Compound	Space group	Case	Functional	Remark	Result	observed
Zr2CSn	R-3m	-	PBEsol	-	density of states within about 0.2 eV of the Fermi energy 0.529 states/eV per atom; mean carrier speed at the Fermi energy 4.687 10⁵ m/s; Hill-averaged shear modulus G_H 62.48 GPa; Young's modulus (Voigt–Reuss–Hill average) 161.2 GPa; c11 220.9 GPa; c12 56.97 GPa	Zr2CSn (211 MAX phase, P63/mmc): Young's modulus 178 GPa
aluminum(III) oxide (Al2O3)	P6_3/mmc	-	BLYP	-	formation energy from the elements -3.23 eV/atom	Al2O3 (rhombohedral, R-3c): formation enthalpy -1675.7 kJ/mol (298 K)
Hf3TiCN3	Immm	-	PBEsol	without LO-TO splitting	highest optical phonon frequency at Γ 641 cm-1	-
cinnabar (HgS)	P3221	-	HSE06	-	theoretical minimum direct energy gap 2.215 eV	band gap 2.0 eV (α (cinnabar, hexagonal))
Ti2VAl2 intermetallic	Amm2	-	PET-OMAD-S (machine-learned potential)	-	formation energy from the elements -0.22 eV/atom	-
A15 V3Si	Pm-3n	-3% uniaxial strain along [110], other dimensions held	r2SCAN	-	theoretical band gap E_g 0.00 eV	unstrained V3Si (Pm-3n): band gap 0 eV (a metal, no gap)
Ta2PtAl3 intermetallic	P6_3/mmc	-	EAM (force field)	doubtful: it relaxed to a cell whose proportions differ from the given one's by over 8%; without LO-TO splitting	highest optical phonon frequency at Γ 426 cm-1	-
gallium boride GaB2	P6/mmm	on the lattice of AlB2	LDA	-	theoretical band gap E_g 0.00 eV	-
C3IN	P2_1/m	at 3 GPa	HSE06+BSE	-	binding energy of the first direct exciton 1.194 eV; n at 589 nm including e–h interaction 2.331	-
TiSiC2	P-4m2	-	LDA	-	minimum optical phonon frequency ω_min at the Γ point (imaginary modes negative) 259.3 cm-1	-
SrSiAs2	I-42d	-	PBEsol	-	formation energy from the elements -0.61 eV/atom	-
La2Pd2GeAs	P-6m2	at 1 GPa	PBEsol	-	theoretical band gap E_g 0.00 eV	-
MgHfZnGa	Pmmm	+2.25% biaxial strain in the (010) plane	HSE06	-	volume per atom 18.2 Å³ per atom	-
CsLiZnSe2	I-4m2	-	HLE16	-	direction-averaged hole mass m_h (harmonic mean) 1.086 m₀	-
Ba2Cu2CoO2Se2	I4/mmm	-	PBEsol+DMFT	-	theoretical band gap E_g 1.92 eV	-
ordered In0.5Ga0.5S	R3m	-	HSE06+D3(BJ)	-	minimum optical phonon frequency ω_min at the Γ point (imaginary modes negative) 25.82 cm-1	-